DFT results

Formula  Symmetry  Case  Functional  Remark  Result  experiment
MgI2  -  sheet  vdW-DF-C09  -  electron affinity χ 2.2 eV  -
VMoN2  Pmm2  -  DFT-PBE  -  density of electronic states g(E) within roughly 0.2 eV on either side of the Fermi level 0.495 states/eV per atom; average electron speed at the Fermi level 3.751 10⁵ m/s  -
arsenopyrite (iron sulfarsenide)  -  -3% isotropic strain within the (100) plane  DFT (LDA)  doubtful  cell volume per atom 13 Å3/atom  unstrained FeAsS (P21/c): volume = 14.62 Å³/atom (diffraction)
TaVO5  I4mm  at 8 GPa  DFT-PBEsol  -  relative volume variation -5.110 %  -
Ga2 In1 N3  Cm, monoclinic  -  HSE06@PBE  -  calculated direct band gap 1.847 eV  -
Pt1 Si2 Zr1  Pmn2₁, orthorhombic  -1.2% isotropic strain within the (001) plane  DFT-PBEsol  -  density of electronic states g(E) within roughly 0.2 eV on either side of the Fermi level 0.300 states/eV per atom; E_strained − E_unstrained 4.194 meV atom⁻¹; average in-plane stress (tensile positive) -3.542 GPa  -
Ag1 Al4 Ni1 Ru2  R-3m, rhombohedral  -  SevenNet-0 (machine-learned potential)  -  wavenumber of the lowest-lying optical phonon at the Brillouin zone centre (negative if imaginary) 84.37 cm-1  -
Ca1 O8 Ti4  R-3m, rhombohedral  -  DFT-r2SCAN  doubtful: it includes the strain energy of another functional's geometry  formation energy from the elements -3.3 eV per atom  -